Simulation summary

With r²SCAN, we obtain for Ba2Sc2AsP (Imma, orthorhombic) a density of 3.934 g cm⁻³, a mean distance to the closest neighbouring atom of 2.934 angstrom, a cell length a of 6.091 angstrom, a b-axis length of 6.097 angstrom, a lattice constant c of 21.39 angstrom and an As–neighbour distance averaged over the 4 closest atoms of 2.773 angstrom.
With HSE06, we obtain for SrMgAu2In2 (P-3m1) a calculated band-gap energy of 0.00 eV.
With r²SCAN, we obtain for Mg3BN3 (P4/mmm, tetragonal) a cell length a of 3.077 angstrom, a lattice constant c of 7.846 angstrom, a density of 2.810 g cm⁻³, a mean distance to the closest neighbouring atom of 1.749 angstrom, a minimum first-shell coordination distance d_min of Mg of 2.016 angstrom and a distance from magnesium to the furthest atom in its first coordination sphere of 2.249 angstrom. Experiment gives Mg3BN3 (hexagonal, Mg3BN3(I), low-pressure phase, P63/mmc) a density of 2.39 g/cm³.
Calculations on LaAu2Si2 (I4/mmm, tetragonal) with MACE-MPA-0 (machine-learned potential) yield a cell volume per atom of 20.0 Å^3/atom. Experimentally, it has a volume of 19.15 Å³/atom (diffraction).
Calculations on LuZr3N4 (Pm-3m) with HSE06 (remark: doubtful: it includes the strain energy of another functional's geometry) yield a ΔHf of -1.86 eV atom⁻¹.
Calculations on RbCuS (I4/mmm) (started as I-4m2) with PBEsol (remark: without LO-TO splitting) yield a highest phonon wavenumber at q = 0 (without LO–TO splitting) of 423 cm⁻¹.
Calculations on H2AlBr5 (P1, triclinic) with HSE06+D3(BJ) yield an effective mass of electrons of 0.40 m0.
With LDA+SOC, we obtain for Ti6AgGa (P-6m2) (remark: doubtful: it includes the strain energy of another functional's geometry) a ΔHf of -0.13 eV atom⁻¹.
Calculations on B1 SrO (-1.6% axial strain in the [111] direction) with rev-vdW-DF2 yield a cell volume per atom of 17.4 Å^3/atom. Measurements on unstrained SrO (Fm-3m) find a volume of 14.99 Å³/atom (diffraction).
With r²SCAN, we obtain for HfSiP2 (Pm, monoclinic) a near-Fermi-level density of states (DOS, window half-width ≈ 0.2 eV) of 0.030 states/eV per atom.
With r²SCAN, we obtain for MoC (Cmcm, orthorhombic) (12 GPa) a distance from molybdenum to the furthest atom in its first coordination sphere of 2.138 angstrom and a change in cell volume of -6.527 %.
With LDA, we obtain for Nb4C2SeSTe2 (Cm, monoclinic) (remark: doubtful: it includes the strain energy of another functional's geometry) a ΔHf of -0.74 eV atom⁻¹.
With PET-OMAD-S (machine-learned potential), we obtain for Cs2MgI4 (I4/mmm, tetragonal) an elastic modulus C11 of 25.27 GPa, an elastic modulus C12 of 4.23 GPa, an elastic modulus C13 of 6.90 GPa, an elastic modulus C33 of 24.63 GPa, an elastic modulus C44 of -0.04 GPa and a maximum zone-centre vibrational frequency of the computational cell of 185.5 cm⁻¹.
With HSE06, we obtain for Sr4SnTe5 (I4/mmm, tetragonal) (uniaxial [001] strain of +1.5%, laterally clamped) a calculated smallest direct gap of 1.210 eV.
With PBEsol, we obtain for BGaAlP3 (P3m1, trigonal) (remark: doubtful) an average high-frequency dielectric constant of 10.15 and a static refractive index n(0) averaged over directions of 3.186.
With BEEF-vdW, we obtain for Rb2MoF4Br2 (I4/mmm, tetragonal) (remark: doubtful) a hole conductivity effective mass (directional harmonic mean) of 3.100 m0.
With PBEsol, we obtain for Y4NS3 (Cmmm, orthorhombic) a near-Fermi-level density of states (DOS, window half-width ≈ 0.2 eV) of 0.321 states/eV per atom, a Voigt–Reuss–Hill shear modulus of 70.03 GPa, a Young's modulus (Voigt–Reuss–Hill average) of 173.4 GPa, a Poisson's ratio (Voigt–Reuss–Hill average) of 0.238, an isotropic aggregate VP of 6.312 km s⁻¹ and a shear sound speed (polycrystalline) of 3.699 km s⁻¹.
With PET-OMat-S (machine-learned potential), we obtain for RuNiMgGa (F-43m) a cell volume per atom of 13.6 Å^3/atom.
Calculations on Au (Fm-3m) (+3% uniaxial strain along [001], other dimensions held) with HISS yield a near-Fermi-level density of states (DOS, window half-width ≈ 0.2 eV) of 0.226 states/eV per atom, an average vF of 17.16 10⁵ m/s, a strain energy Es of 8.169 meV atom⁻¹ and a tension-positive uniaxial stress of 4.522 GPa.
With r²SCAN, we obtain for CsRb2MgBr5 (Immm) (-0.75% biaxial strain in the (100) plane) a cell volume per atom of 36.9 Å^3/atom.
Calculations on SrRuIrSi2 (I-4m2, tetragonal) with r²SCAN yield a cell volume per atom of 18.1 Å^3/atom.
Calculations on CsNa2BiBr6 (R3, rhombohedral) (-1.2% isotropic strain within the (0001) plane) with r²SCAN yield a lowest zone-center optical phonon frequency (negative if imaginary) of 30.24 cm⁻¹, an average high-frequency dielectric constant of 3.256, a static refractive index n(0) averaged over directions of 1.804 and a linear birefringence (e-ray index minus o-ray index) of -0.015.
With B3PW91, we obtain for KSiO2H (Cmcm, orthorhombic) a calculated smallest direct gap of 6.440 eV.
Calculations on rock-salt BaO (+1% biaxial strain parallel to (001), zero out-of-plane strain) with r²SCAN yield a mean distance to the closest neighbouring atom of 2.771 angstrom, a minimum first-shell coordination distance d_min of O of 2.771 angstrom and a distance from oxygen to the furthest atom in its first coordination sphere of 2.799 angstrom.
With vdW-DF-C09, we obtain for KMgCuS2 (P2/c) a hole conductivity effective mass (directional harmonic mean) of 1.364 m0.
Calculations on In2AlAs2N (Imm2, orthorhombic) with HSE06 (remark: doubtful: it includes the strain energy of another functional's geometry) yield a ΔHf of -0.22 eV atom⁻¹.
Calculations on GeSi7 (P3m1) (-1% biaxial strain in the (10-10) plane) with PBEsol (remark: doubtful: the gap is so narrow that the bands may be crossed or inverted) yield a calculated smallest direct gap of 0.668 eV.
Calculations on VWCN (R-3m) with SevenNet-l3i5 (machine-learned potential) yield a ΔHf of -0.30 eV atom⁻¹.
Calculations on VNb5N6 (R32, rhombohedral) with PBEsol yield a cell volume per atom of 10.3 Å^3/atom.
With vdW-DF3-opt2, we obtain for SrZn2In (F-43m, cubic) a cell volume per atom of 22.9 Å^3/atom.
Calculations on SrPbO3 (R-3, rhombohedral) with SevenNet-0 (machine-learned potential) yield a cell volume per atom of 16.5 Å^3/atom. In experiments on SrPbO3 (Pnma), the volume is 14.54 Å³/atom (diffraction).
Calculations on Ti3Ge2Si4 (C222) with SevenNet-l3i5 (machine-learned potential) yield a lowest zone-center optical phonon frequency (negative if imaginary) of 94.77 cm⁻¹.